At the DFT (PBEsol) level, the (110) surface of Ta2NbRu3 (space group P4/mmm) (4.3 Å film) shows a mean density of states in a window of roughly ±0.2 eV centred on EF of 1.213 states/eV per atom.
According to DFT-LDA, a (010)-oriented slab of platinum silicide (PtSi) (about 7 Å thick, with Pd for the outermost Pt) has a mean density of states in a window of roughly ±0.2 eV centred on EF of 0.384 states/eV per atom.
At the DFT (PBE) level, orthorhombic NbW2 intermetallic (space group Fmmm) shows a mean density of states in a window of roughly ±0.2 eV centred on EF of 0.457 states/eV per atom and an average Fermi velocity of 7.869 10⁵ m/s.
At the vdW-DF-cx level, a (010) slab of orthorhombic lanthanum nickel carbide (LaNiC2) (space group Amm2) (9.1 Å film) shows a mean density of states in a window of roughly ±0.2 eV centred on EF of 0.471 states/eV per atom.
According to DFT (PBEsol), a (010) slab of monoclinic PdNiSi2 (palladium nickel silicide) (space group P21/m) (3.4 Å film) (remark: doubtful) has a mean density of states in a window of roughly ±0.2 eV centred on EF of 0.536 states/eV per atom.
At the r2SCAN meta-GGA level, a (110) slab of monoclinic W6C5 (tungsten carbide) (space group C2/m) (13.1 Å film) shows a mean density of states in a window of roughly ±0.2 eV centred on EF of 0.368 states/eV per atom.
At the DFT-LDA level, a (110) slab of cubic NaPtInPb intermetallic (space group F-43m) (4.9 Å film) shows a mean density of states in a window of roughly ±0.2 eV centred on EF of 0.415 states/eV per atom.
According to BLYP, L10 iron palladium (space group P4/mmm) has a mean density of states in a window of roughly ±0.2 eV centred on EF of 0.641 states/eV per atom, an average Fermi velocity of 4.648 10⁵ m/s, a spin polarization near the Fermi level of -61.91 % and a maximum local spin moment of 2.907 μ_B. Experiment gives it an ordered moment of 3.01 μB (for Fe, extrapolated from room temperature to 0 K, by neutron diffraction).